Computed values

AlCr2Ga2La3O12 (#142), temperature: 300; Boltzmann equation in r2SCAN (remark: without scattering by spins); Tr(κL)/3 at 300 K from DFT (r2SCAN) and the Boltzmann transport equation 8.76 W/(m·K); lattice thermal conductivity along the least conductive direction at 300 K (r2SCAN) 8.50 W/(m·K); ratio of largest to smallest principal lattice thermal conductivity at 300 K from the phonon Boltzmann equation at the r²SCAN level 1.10
Bi2NiMnO6 (bismuth nickel manganese oxide) (#14); r2SCAN+U; site magnetic moment (max.) 2.73 μB; magnetization 0.50 T; energetic preference for ferromagnetism over the lowest-lying alternative ordering 18 meV per magnetic atom; vs lab value: Bi2NiMnO6 (monoclinic rock-salt ordered double perovskite, C2): saturation moment per atom 0.41 μB (ceramic, 5 K, SQUID magnetometry)
LiMgTi2TaC2O3 (P3m1); r²SCAN; shear modulus G 84 GPa; E-modulus 217 GPa
orthorhombic germanium(II) sulfide (#62), (100) slab; r2SCAN+D4; IP 5.5 eV; vs lab value: GeS (orthorhombic (GeS-type, Pnma)): ionisation energy 5.7 eV (photoemission)